Computed values

tetragonal ErCu₄P₂ (#136) by r²SCAN => elongation of the equilibrium shape 1, flatness of the equilibrium shape 1.08, mean surface energy of the equilibrium shape 1.16 J/m², formation energy of a 5 nm particle -0.479 eV per atom, sphericity of the equilibrium shape 0.93, share of the equilibrium shape on {001} 3.7 %
Ag$_{2}$CdZn$_{3}$Ga$_{2}$S$_{8}$ (No. 1) by HSE => magnetic moment 0.0 μB per atom
SrCd$_{2}$Ge$_{2}$(103) slab (No. 139) by RPBE => adsorption energy of H by RPBE 0.21 eV
Cu$_{8}$Ga$_{7}$AlO$_{16}$ (No. 1) by r²SCAN => formation energy -1.4 eV per atom
Ba5Mg4Au4 (C2/m) by r²SCAN => shear modulus 11 GPa, Young's modulus 27 GPa
InAsO$_{3}$ (No. 62) by r²SCAN => volume 13 Å³ per atom
tetragonal NdAu₂Al₂ (#129) by r²SCAN => formation energy -0.8 eV per atom
Cd3TeS2 (Cmc21), put: acceptor, on: cation, density: 19, kelvin: 700, level: hse06-edges by py-sc-fermi, on r2SCAN's energies with HSE06's band edges => log10 of the free holes per cm³ at 700 K 13.9, Fermi level at 700 K, above the valence-band top 0.90 eV
Ca$_{16}$NiSi$_{7}$O$_{32}$(100) slab (No. 1) by r²SCAN => surface energy 1.0 J/m²
BaSi (Cmcm), (010) surface by r²SCAN (remark: on (010), next to Ba and Si) => barrier to splitting gaseous N2 in r2SCAN 0.77 eV, energy of N2's fragments side by side in r2SCAN -1.93 eV
Ca$_{2}$Pt$_{8}$P(0001) slab (No. 187) by the study of adsorption in HSE06+D4 (starting from r2SCAN's structures) => adsorption energy of O by HSE06+D4 -0.16 eV, adsorption energy of OH by HSE06+D4 -0.31 eV, adsorption energy of O less that of OH by HSE06+D4 0.14 eV
Sc3Se2S2 (C2/m) by r²SCAN => density 3.98 g/cm³, energy above competing phases 3 meV/atom, cohesive energy 5.39 eV/atom, states at Fermi level 0.29 per eV per atom
BaAgBi (No. 194), neutral bismuth vacancy ($\mathrm{V_{Bi}}$), Bi-rich conditions by r2SCAN+rVV10 => formation energy 3.1 eV
MgHf$_{2}$Ni$_{9}$(113) slab (No. 123) by r²SCAN => work function 4.5 eV
LaMn$_{4}$Si$_{2}$ (No. 65) by r²SCAN => shear modulus 66 GPa, Young's modulus 155 GPa
BaCaPrBiO$_{6}$ (No. 2) by r2SCAN+rVV10 => bulk modulus 123 GPa
La$_{2}$MnVO$_{6}$ (No. 14) by r²SCAN => shear modulus 54 GPa, Young's modulus 146 GPa
Ti5MoN6 (P3112) by r²SCAN => magnetic moment 0.0 μB per atom
Mo3Al2C (P4132) by GGA-PBEsol => shear modulus 92 GPa, Young's modulus 244 GPa
YHf3N4 (P63/mmc), neutral N vacancy, N-rich by r²SCAN => formation energy 3.6 eV
MnFe4Ga (P3m1), (0001) surface, slab: large by r²SCAN => adsorption energy of C by r2SCAN 1.64 eV, adsorption energy of O by r2SCAN -0.97 eV, adsorption energy of C less that of O by r2SCAN 2.608 eV
Zr2InN (P63/mmc), (10-10) surface, slab: large by RPBE => adsorption energy of F by RPBE -1.896 eV
ZnAs$_{2}$ (zinc diarsenide) (No. 96) by r²SCAN => formation energy -0.2 eV per atom; vs experiment: ZnAs2 (P21/c): formation enthalpy = -10 kcal/mol (298 K)
AgTaWO$_{6}$ (No. 46) by r²SCAN => bulk modulus 114 GPa
La$_{2}$Ti$_{3}$O$_{9}$ (No. 12) by r²SCAN => shear modulus 97 GPa, Young's modulus 250 GPa
monoclinic Ni₃ZnB₂(001) surface (#12) by RPBE => adsorption energy of O by RPBE 0.36 eV, adsorption energy of CO by RPBE -0.37 eV, adsorption energy of O less that of CO by RPBE 0.73 eV
Nb$_{7}$P$_{4}$(20$\bar{1}$) slab (No. 12) by r²SCAN => surface energy 2.1 J/m²
Bi2MoO6 (Cmce) by r2SCAN+rVV10 => volume 13 Å³ per atom; vs experiment: Bi2MoO6 (Pca21): volume = 13.59 Å³/atom (diffraction)
chalcopyrite MgSiAs2 (I-42d) by r²SCAN => mean linear thermal expansion at 300 K in the full quasi-harmonic approximation by r2SCAN 5.1 10⁻⁶/K, share of the positive part of the expansion at 300 K that modes with a negative Grüneisen parameter cancel, by r2SCAN 22 %
Ba$_{6}$La$_{2}$Al$_{4}$O$_{15}$ (No. 9) by r²SCAN => shear modulus 44 GPa, Young's modulus 114 GPa
TaCuGe$_{24}$Si$_{32}$P$_{6}$ (No. 1) by r²SCAN => magnetic moment 0.0 μB per atom
MgPt$_{2}$ (No. 141) by r²SCAN => magnetic moment 0.0 μB per atom